We ran DFT (r2SCAN) on the (110) CuP2 surface [No. 14] (film 3.5 angstroms in thickness) and found that its average nearest-neighbor distance is 2.226 Å, its film thickness (nucleus to nucleus) is 3.253 Å and its shortest interatomic contact is 2.166 Å.
When the (10-10) wurtzite CdS surface (film 10.9 angstroms in thickness) is calculated with PBE0@PBE, the calculated band gap is 3.03 eV. As measured, bulk CdS (P63mc) has a band gap of 2.4 eV (bulk).
When CaZn2Sb2 [No. 164] is calculated with DFT (LDA), the heat of formation is -0.45 eV per atom.
When bcc Nb is calculated with DFT-PBEsol, the a is 3.271 Å, the crystal density is 8.820 g/cm^3, the average nearest-neighbor distance is 2.832 Å and the avg. distance from Nb to its 8 NNs is 2.832 Å. In experiments on it, a = 3.3 Å (body-centred cubic, 300 K, X-ray diffraction) and the density is 8.57 g/cm³ (at STP).
When InBP2 [R3m] is calculated with RPBE (remark: doubtful: the gap is so narrow that the bands may be crossed or inverted), the calculated band gap is 0.10 eV.
We ran DFT-PBEsol on Ni2GeSi [No. 25] (remark: doubtful: it includes the strain energy of another functional's geometry) and found that its heat of formation is -0.36 eV per atom.
We ran SevenNet-l3i5 (machine-learned potential) on the (001) rutile-type ZrO2 surface (film 9.7 angstroms in thickness) and found that its surface formation energy is 1.46 J m-2. Experimentally, ZrO2 (monoclinic, P21/c) has a mean surface energy of 3.4 J/m² (surface enthalpy, anhydrous surface, averaged over facets, calorimetry on nanoparticles).
When MgCd3O4 [No. 221] is calculated with DFT-PBEsol (remark: doubtful), the G_Hill is 59.79 GPa, the VRH-averaged elastic modulus E is 157.2 GPa, the Voigt-Reuss-Hill Poisson ratio ν_VRH is 0.315, the longitudinal wave speed cL in a polycrystal is 5.570 km s⁻¹, the speed of sound (shear waves, polycrystal) is 2.897 km s⁻¹ and the elastic Debye temperature θD is 417.0 K.
When Mo3Ni2 [No. 12] is calculated with LAK (remark: doubtful: it includes the strain energy of another functional's geometry), the heat of formation is 0.09 eV per atom.
When a (0001)-cut slab of TaCo3 (~10 Å thick, outermost Co replaced by Ag) is calculated with DFT (r2SCAN), the magnetic moment is 0.16 μ_B/atom.
When the (100) FeCoB2 surface [No. 119] (film 5.8 angstroms in thickness) is calculated with DFT (r2SCAN), the calculated band gap is 0.00 eV.
We ran DFT-PBE on ScInO3 [No. 33] and found that its heat of formation is -2.49 eV per atom.
When a neutral C antisite on the Si site (C(Si)) (next to 1 C) in Si2CGe [No. 160] (cell size N_atoms = 28) is calculated with rSCAN, the DOS within ~0.4 eV of EF is 0.037 states/eV per atom.
We ran PBE+D3(BJ) on InAl2GaO6 [No. 146] (remark: doubtful: it includes the strain energy of another functional's geometry) and found that its heat of formation is -2.40 eV per atom.
We ran DFT (LDA) on the (110) FeNiB surface [No. 69] (film 5.3 angstroms in thickness) and found that its DOS within ~0.2 eV of EF is 0.822 states/eV per atom, its spin polarization near the Fermi level is -33.68 % and its maximum spin magnetic moment on a single atom is 2.807 μ_B.
When the (010) surface of Al2O3 [Pbcn] (9.6 Å film) is calculated with DFT-PBEsol, the average nearest-neighbor distance is 1.846 Å, the film thickness (nucleus to nucleus) is 9.171 Å and the shortest interatomic contact is 1.741 Å.
We ran hybrid DFT (HSE06) on a 2D sheet of As2Se3 [No. 12] (3-layer) and found that its E_vac − E_CBM is 4.33 eV.
We ran DFT (LDA) on a 2D sheet of ScSbSe2Te [No. 160] (2-layer) (remark: doubtful) and found that its E_vac − E_CBM is 5.81 eV.
When the (110) surface of RbNaF2 [P4/mmm] (5.3 Å film) is calculated with HSE06@PBE, the calculated direct gap Eg,dir is 6.322 eV.
When Zr6NiTe2 [P-62m] is calculated with DFT (LDA), the DOS within ~0.4 eV of EF is 0.731 states/eV per atom.
We ran DFT (r2SCAN) on Al substituting for Ni in ZrNi4As2 [P42/mnm] (6.25% Al) and found that its DOS within ~0.4 eV of EF is 0.621 states/eV per atom.
When Ru substituting for Fe in bcc Fe [Im-3m] (1 in 32) is calculated with DFT-PBEsol, the a is 2.800 Å, the doped-site bond distance d_avg, averaged over the 8 nearest neighbours is 2.457 Å and the relative variation of the volume per atom is 1.355 %.
When a neutral Zn vacancy in zinc blende ZnS [F-43m] (32-atom cell) is calculated with DFT-PBE (remark: doubtful: the moment doesn't fit the electron count, so bands are partly filled on this k-mesh), the net spin magnetization integrated over the cell is 0.860 μ_B and the maximum spin magnetic moment on a single atom is 0.134 μ_B.
When a neutral native Zr interstitial (Zr(i)) in ZrTiSi2 [No. 31] (relative to the pure elements, supercell of 32 atoms) is calculated with DFT (r2SCAN) (remark: doubtful: it includes the strain energy of another functional's geometry), the formation enthalpy is 5.07 eV.
When Ba2TiPbO6 [No. 99] is calculated with revPBE, the calculated band gap is 0.83 eV.
We ran LDA (VWN) on the (111) fcc Pd surface (film 17.9 angstroms in thickness) and found that its DOS within ~0.2 eV of EF is 2.137 states/eV per atom.
When the neutral Ge vacancy (V(Ge)) (site 1 of 5) in Ge5SnN8 [No. 6] (relative to the pure elements, supercell of 28 atoms) is calculated with DFT-PBE, the formation enthalpy is 8.49 eV.
When a neutral Cu antisite on the Sb site (Cu(Sb)) in permingeatite (Cu3SbSe4) (relative to the pure elements, supercell of 32 atoms) is calculated with DFT (LDA) (remark: doubtful: it includes the strain energy of another functional's geometry), the formation enthalpy is 0.62 eV.
We ran DFT-PBE on Sc3Al2N5 [No. 12] and found that its me* is 0.32 m₀.
We ran SevenNet-0 (machine-learned potential) on Al substituting for Ge in Cu2FeGeS4 [I-42m] (1 in 4) (remark: not the ground state) and found that its substitution energy is -1.84 eV.
We ran DFT-PBE on the (11-20) surface of VMoN2 [P-6m2] (5.6 Å film) and found that its DOS within ~0.2 eV of EF is 0.723 states/eV per atom.
When a neutral interstitial H atom (H(i)) in HfZr3O8 [No. 121] (relative to the pure elements, supercell of 24 atoms) is calculated with revPBE (remark: doubtful: it includes the strain energy of another functional's geometry), the formation enthalpy is 3.07 eV.